PBEsol run on rhombohedral lanthanum gallium oxide (11-20) surface, film thickness 8.3 Å finished: average distance from each atom to its closest neighbor = 2.017 angstrom, slab thickness d between the centres of the outermost atoms = 7.452 angstrom, min. internuclear distance = 1.883 angstrom
vdW-DF-cx run on NbWS4 (Cm, monoclinic), free-standing 2D crystal, 2 monolayers finished: average DOS within approximately ±0.2 eV of the Fermi level = 0.463 states/eV per atom
r2SCAN run on BaCdPF (100) surface (P4/nmm, tetragonal), film thickness 6.6 Å finished: electron affinity χ = 2.71 eV
PBE run on GeSi15 (Cm, monoclinic), point defect P(Si) (site 3 of 15), sublattice concentration 1/45 (remark: doubtful: it includes the strain energy of another functional's geometry) finished: substitution energy = 0.26 eV
PET-OMat-S (machine-learned potential) run on ScSbSeTe2 (R3m), neutral Te vacancy (next to 3 Sc), under -1% of biaxial strain in the (0001) plane (on the ordered crystal's own axes), 35-atom cell, from the pure elements finished: formation enthalpy = 1.55 eV
revPBE run on galena (lead sulphide) (Fm-3m, cubic), point defect P(S), sublattice concentration 1/16 finished: calculated maximum gap around the Fermi energy = 0.265 eV, calculated HOMO-LUMO energy gap ΔEHL = 0.000 eV; vs experiment: undoped PbS (Fm-3m): band gap = 0.41 eV (bulk)
r2SCAN run on Mg2Cd2HgTe5 (C2, monoclinic) finished: average distance from Te to its 4 nearest neighbors = 2.825 angstrom
r2SCAN run on AuCuSn8 (C222, orthorhombic) finished: average DOS within approximately ±0.2 eV of the Fermi level = 0.416 states/eV per atom
HSE06 run on CuTlSe2 (110) surface (I-42d, tetragonal), film thickness 4.1 Å finished: calculated direct gap Eg,dir = 0.923 eV
PBE run on hexagonal lanthanum(III) oxide (P-3m1, trigonal) finished: calculated band gap = 3.88 eV; vs experiment: band gap = 5.4 eV (single crystal, optical absorption edge)
LDA run on Hf4ZrS10 (C2/m, monoclinic), free-standing 2D crystal, 1L nanosheet finished: valence band maximum below the vacuum level = 6.41 eV
r2SCAN run on In6AlP2As5 (Cm, monoclinic), point defect Pb(In) (site 1 of 6), x_Pb = 16.7% finished: calculated maximum gap around the Fermi energy = 0.245 eV, calculated HOMO-LUMO energy gap ΔEHL = 0.000 eV
PBE run on zinc-blende carborundum, point defect B(Si), sublattice concentration 1/16 finished: lattice constant a = 4.349 angstrom, average of the 4 shortest interatomic distances from the doping site = 1.753 angstrom, atomic volume change ΔΩ/Ω0 = -2.093 %
MACE-MPA-0 (machine-learned potential) run on Nb3N5 (Cmcm, orthorhombic) finished: formation energy from the elements = -0.83 eV atom⁻¹
LDA run on anti-CdI2-type ditantalum carbide (10-10) surface, film thickness 5.4 Å finished: work function = 3.45 eV
HSE06@PBE run on Al3PAs2 (Cm) finished: calculated band gap = 2.08 eV
PBE run on monoclinic GaAlO3 finished: volume per atom = 10.4 A^3/atom
PBE run on InGa2Al2As5 (010) surface (Cm, monoclinic), film thickness 6.2 Å finished: valence band maximum below the vacuum level = 5.15 eV
PET-OMat-S (machine-learned potential) run on MnCo2Pd3Ni6 (Pm) finished: volume per atom = 12.3 A^3/atom
r2SCAN run on germanium carbide (P3m1, trigonal), point defect N(C) (site 4 of 5), sublattice concentration 1/20 (remark: doubtful) finished: substitution energy = 0.61 eV
PBEsol run on Mg3NF3 (Pm-3m, cubic), point defect Va(F)^{0}, 28-atom host supercell finished: total magnetization of the cell = 1 μB, maximum spin magnetic moment on a single atom = 0.038 μB
PBEsol run on BST 50/50 (Pm, monoclinic), point defect P(O) (site 4 of 4), sublattice concentration 1/18 finished: substitution energy = 7.58 eV
r2SCAN run on Ca6N2BiSb (Fm-3m, cubic) finished: volume per atom = 23.2 A^3/atom
revPBE+D3(BJ) run on GaAlSb2 (11-20) surface (R3m, rhombohedral), film thickness 8.7 Å finished: electron affinity χ = 3.76 eV
PET-MAD-S 1.6 (machine-learned potential) run on Si2CGe (R3m), (11-20) surface, 8.8 Å film finished: surface energy σ = 1.23 J/m^2
PBEsol run on CdSnO3 (R32), Al substituting for Cd, 1 in 6 (remark: doubtful) finished: substitution energy = -3.27 eV
LAK run on HfZrGeSiO8 (I-4, tetragonal) (remark: doubtful: it includes the strain energy of another functional's geometry) finished: ΔH_mix relative to Zr2GeSiO8 (I-4) and Hf2GeSiO8 (I-4) = 1.075 meV per atom
rev-vdW-DF2 run on arsenic mononitride (Cmc21, orthorhombic) (remark: doubtful) finished: formation energy from the elements = 0.28 eV atom⁻¹
LAK run on W3Mo5N8 (P-6m2, hexagonal) finished: average DOS within approximately ±0.4 eV of the Fermi level = 0.352 states/eV per atom
PET-OMAD-S (machine-learned potential) run on RuCuAl4 (P4/mmm) finished: elastic stiffness coefficient c44 = 41.83 GPa, polycrystalline Poisson's ratio ν (Hill average) = 0.335, polycrystalline longitudinal elastic wave velocity vl = 5.777 km s⁻¹, shear sound speed (polycrystalline) = 2.879 km s⁻¹, θD from the mean sound velocity = 380.5 K
LDA run on Ag3Cu3Sn2 (Pmm2, orthorhombic), (100) biaxial strain ε∥ = -0.75%, ordered-cell indexing finished: lattice constant a = 4.498 angstrom, b = 5.672 angstrom, cell length c = 4.853 angstrom
MACE-MPA-0 (machine-learned potential) run on In3PAsSb (P3m1), (11-20) surface, 4.4 Å film finished: surface energy σ = 0.36 J/m^2